PBE gives C54-TiSi$_{2}$ a maximum first-shell Si–neighbour separation r$_{max}$ of 2.803 Å.
PBE+U predicts that cubic cesium lithium molybdenum oxide (CsLiMoO$_{4}$) [F$\bar{4}$3m, #216] has a volume per atom of 22.1 Å3/atom.
HSE06@PBE predicts that orthorhombic MgGeN$_{2}$ [Pna2$_{1}$, #33] has a calculated energy band gap of 4.09 eV. In experiments on MgGeN2 (Pna21), the band gap is 4.28 eV (film, optical transmittance).
r2SCAN gives rhombohedral zirconium molybdenum nitride (ZrMoN$_{2}$) [R$\bar{3}$m, #166] (external pressure of 10 GPa) a lattice parameter a of 3.165 Å, a c of 14.82 Å, a D$_{calc}$ of 8.341 g cm⁻³ and a mean nearest-neighbour distance of 2.204 Å.
MACE-MPA-0 (machine-learned potential) predicts that tetragonal intermetallic RuNiAl$_{2}$ [P4/mmm, #123] (biaxially strained by -1.6% in the (001) plane) (remark: without LO-TO splitting) has an ω$_{max}$(Γ) of 374 cm⁻¹.
LDA predicts that orthorhombic HfGeO$_{4}$ [Cmmm, #65] (+2% equibiaxial strain in (001), other strain components zero) has a minimum optical phonon frequency ω$_{min}$ at the Γ point (imaginary modes negative) of 142.6 cm⁻¹, an ε$_{∞}$ (isotropic average) of 4.732 and a n$_{avg}$ (long-wavelength limit, mean over directions) of 2.175.
PBE gives hexagonal hafnium tungsten nitride (HfWN$_{2}$) [P$\bar{6}$m2, #187] (uniaxial strain ∥ [0001]: -0.8%) a lattice parameter a of 2.972 Å, a c of 5.707 Å, a D$_{calc}$ of 14.85 g cm⁻³, a mean nearest-neighbour distance of 2.193 Å, a shortest N nearest-neighbour distance of 2.153 Å and a maximum first-shell N–neighbour separation r$_{max}$ of 2.599 Å.
PBEsol gives tetragonal lanthanum lutetium aluminum oxide (LaLuAl$_{2}$O$_{6}$) [I$\bar{4}$2m, #121] a D$_{calc}$ of 7.459 g cm⁻³, a mean nearest-neighbour distance of 1.987 Å, a lattice parameter a of 5.242 Å and a c of 7.516 Å.
PBEsol gives trigonal calcium silver gallium antimonide (CaAgGaSb$_{2}$) [P3m1, #156] (biaxially strained by -1% in the (0001) plane) a volume per atom of 25.8 Å3/atom.
r2SCAN predicts that rhombohedral intermetallic PtAu [R$\bar{3}$m, #166] has a Debye temperature from elastic wave velocities of 202.7 K.
PBEsol predicts that triclinic TiGeSi$_{2}$N$_{4}$O$_{2}$ [P1, #1] has a volume per atom of 13.3 Å3/atom.
r2SCAN predicts that trigonal tungsten molybdenum nitride (WMoN$_{2}$) [P3m1, #156] (uniaxial strain ∥ [0001]: +0.75%) has a volume per atom of 11.7 Å3/atom.
MACE-MPA-0 (machine-learned potential) predicts that rhombohedral indium aluminum oxide (InAlO$_{3}$) [R32, #155] (biaxially strained by -1.5% in the (11$\bar{2}$0) plane) has a volume per atom of 10.7 Å3/atom.
PBE+D3(BJ) predicts that GaAs [P63/mmc] (at 4 GPa) has a volume per atom of 18.1 Å3/atom. Experiment gives GaAs (F-43m) at ambient pressure a volume of 22.59 Å³/atom (diffraction).
r2SCAN gives monoclinic tin molybdenum telluride (SnMoTe$_{4}$) [P2/m, #10] a lattice parameter a of 6.413 Å, a length of lattice vector b of 3.747 Å, a c of 7.513 Å, a D$_{calc}$ of 6.686 g cm⁻³, a mean nearest-neighbour distance of 2.769 Å and an angle β between the conventional lattice vectors a and c of 94.11 deg.
LDA gives VSnS4 [P2/m] (on the lattice of VSnSe4) an average DOS within approximately ±0.4 eV of the Fermi level of 0.638 states/eV per atom and a maximum local spin moment of 0.870 Bohr magnetons.
PET-OMAD-S (machine-learned potential) predicts that tetragonal platinum bismuth telluride (Pt$_{8}$Bi$_{2}$Te) [P4/mmm, #123] (external pressure of 1.5 GPa) has a volume per atom of 18.0 Å3/atom.
vdW-DF-cx gives rhombohedral Sb$_{2}$S$_{3}$ [R$\bar{3}$m, #166] a minimum optical phonon frequency ω$_{min}$ at the Γ point (imaginary modes negative) of 62.24 cm⁻¹.
PBEsol predicts that sudburyite (PdSb) [P6$_{3}$/mmc, #194] has a lattice parameter a of 4.084 Å, a c of 5.576 Å, a D$_{calc}$ of 9.409 g cm⁻³ and a mean nearest-neighbour distance of 2.739 Å. Experimentally, PdSb (P63/mmc) has a = 4.075, c = 5.591 Å (diffraction) and a density of 9.37 g/cm³ (sudburyite, directly measured).
PBEsol gives orthorhombic indium aluminum arsenide (InAl$_{5}$As$_{6}$) [Pmm2, #25] (fixed GaAl$_{5}$As$_{6}$ cell) a mean nearest-neighbour distance of 2.442 Å and a ⟨d⟩ from the In site to its 4 NNs of 2.580 Å.
GLLB-SC predicts that alpha-quartz SiO$_{2}$ has a calculated energy band gap of 9.80 eV. As measured, it has a band gap of 9.0 eV (quartz, approximate).
PET-OMAD-S (machine-learned potential) gives Hf3Ti2N5 [R-3m] (-0.75% biaxial strain in the (0001) plane) an E(ε) − E(0) of 1.444 meV atom⁻¹ and a direction-averaged in-plane stress σ$_{ip}$ (positive for tension) of -2.965 GPa.
PBEsol gives NiCu8Sb3 [I-4m2] (-0.5% uniaxial strain along [001]) an average transverse strain of 0.184 %.
PBEsol gives WVO4 [Cmmm] (-3% uniaxial strain along [100]) a maximum first-shell V–neighbour separation r$_{max}$ of 1.951 Å and an average transverse strain of 0.904 %.
MACE-MPA-0 (machine-learned potential) gives hexagonal manganese cobalt nickel germanide (Mn$_{2}$CoNiGe$_{2}$) [P$\bar{6}$m2, #187] an elastic stiffness c44 of 45.25 GPa, a Poisson's ratio ν$_{H}$ in the Hill approximation of 0.297, a v$_{L}$ (polycrystal) of 5.208 km/s, an aggregate shear-wave velocity V$_{S}$ of 2.800 km/s and a Debye temperature from elastic wave velocities of 398.1 K.
rev-vdW-DF2 gives tetragonal bismuth cobalt nickel oxide (Bi$_{2}$CoNiO$_{6}$) [P4mm, #99] (uniaxial strain ∥ [001]: -2%) a volume per atom of 11.5 Å3/atom.
r2SCAN gives a sheet of ZrSSe (remark: doubtful) a CBM depth below vacuum of 5.08 eV.
PBE predicts that half-Heusler YPdBi [F$\bar{4}$3m, #216] has a v$_{L}$ (polycrystal) of 3.804 km/s, an aggregate shear-wave velocity V$_{S}$ of 2.043 km/s and a Debye temperature from elastic wave velocities of 231.1 K.
r2SCAN predicts that monoclinic scandium oxide (Sc$_{2}$O$_{3}$) [C2/m, #12] has a shortest Sc nearest-neighbour distance of 2.005 Å and a maximum first-shell Sc–neighbour separation r$_{max}$ of 2.353 Å.
r2SCAN gives tetragonal SrPbSnTiO$_{6}$ [I$\bar{4}$, #82] (remark: doubtful) an electron effective mass of 0.73 m_e.
r2SCAN predicts that cubic silver copper germanide (AgCu$_{2}$Ge) [F$\bar{4}$3m, #216] (external pressure of 6 GPa) has a calculated energy band gap of 0.00 eV.
LDA predicts that Ce3In [Pm-3m] has an enthalpy of formation of -0.13 eV per atom.